Simulation summary

Compound; Symmetry; System; Functional; Volume [Å³ per atom]; measured
N₂NbTa; P3̄m1, No. 164; -; PET-OMAD-S (machine-learned potential); 10; -
MnSe; Cmc21; +2% uniaxial strain along [010]; MACE-MPA-0+D3(BJ) (machine-learned potential); 25; unstrained MnSe (P63mc): volume 24.70 Å³/atom (diffraction)
PbGeC2; P-4m2; -1% uniaxial strain along [110]; r²SCAN; 15; -
B₄CrNd; Pbam, No. 55; -; GGA-PBE; 10; -
Bi₂Th; P4/nmm, No. 129; at 2 GPa; GGA-PBEsol; 30; Bi2Th (P4/nmm) at ambient pressure: volume 31.27 Å³/atom (diffraction)
Ga4Sb3P; P-43m; +1% biaxial strain in the (001) plane; GGA-PBE; 28; -
perovskite O₃SnSr; Pnma, No. 62; -; rigid-ion Morse (force field); 13; volume 13.07 Å³/atom (diffraction)
Cl₆CsRbTl₂; F4̄3m, No. 216; -; r²SCAN; 34; -